Calculated properties

According to HSE06, the (10-10) surface of La3AuGa3Ge2 (space group P-62m) (12.6 Å film) has a calculated electronic band gap of 0.0 eV. At the HSE06 level, W3NbSe5Te3 (space group #8) shows a density of states N(E) averaged over approximately EF ± 0.4 eV of 0.322 states/eV per atom. According to SG4, the Sn_Bi defect in BiAg5Mg4 (space group #123) (1 in every 4 substituted) (remark: doubtful) has a density of states N(E) averaged over approximately EF ± 0.4 eV of 0.268 states/eV per atom. At the r2SCAN level, the (11-20) surface of Cu2Nb (space group #191) (film thickness 10.6 Å) shows a specific surface energy of 2.4 J m⁻². According to PBEsol, the (0 0 1) surface of monoclinic wolframite-type cupric tungstate (film thickness 7.5 Å) (remark: not the ground state) has a total magnetic moment per atom of 0.2 μ_B/atom. According to PET-OMat-S (machine-learned potential), Fe2MoB4 (space group #71) has a V/N of 8 Å³ per atom. When it is measured, the volume is 8.47 Å³/atom (diffraction). According to WC, Ag2GeS2Te (space group #36) has a hole effective mass mh* harmonically averaged over directions of 0.162 mₑ. According to r2SCAN+D3(BJ)-ATM+SOC, the (100) surface of Ag8Al3 (space group C2/m) (8.8 Å film) has a density of states N(E) averaged over approximately EF ± 0.2 eV of 0.317 states/eV per atom. According to r2SCAN+D3(BJ), Zr2S3Te (space group #12) has a lattice parameter along the a axis of 14.13 Å, a lattice constant b of 3.751 Å and a lattice parameter c of 12.95 Å. At the rSCAN level, Ta substituting for W in ZrW4O12 (space group I4/mmm) (1 in 8) (remark: doubtful: it includes the strain energy of another functional's geometry) shows a substitution energy E_sub of -3.0 eV. According to r2SCAN, the Zn_Mg defect in SnMnMg (space group #129) (1 in every 8 substituted) has a substitution energy E_sub of 0.7 eV. At the HISS level, the (1 1 0) surface of AgScSrSSe2 (space group #63) (film thickness 3.8 Å) shows an ionisation energy of 5.4 eV. At the rVV10 level, the Ti_Pt^{×} defect (site 4 of 4) in Pt4TiSe8Te2 (space group #156) (supercell size: 45 atoms) shows a mean outward displacement of first-shell atoms from the defect site of 0.044 Å and a maximum host-atom displacement Δr_max of 0.137 Å. At the AM05 level, the (10-10) surface of Cu4Ti3Si2 (space group #189) (film thickness 5.2 Å) shows a calculated electronic band gap of 0.0 eV. According to r2SCAN, CdZnNi6O14 (space group #146) (remark: doubtful) has a conduction-band effective mass of 1.62 mₑ. According to LDA, HfTiPt3 (space group Cmcm) has a density of states N(E) averaged over approximately EF ± 0.4 eV of 0.618 states/eV per atom.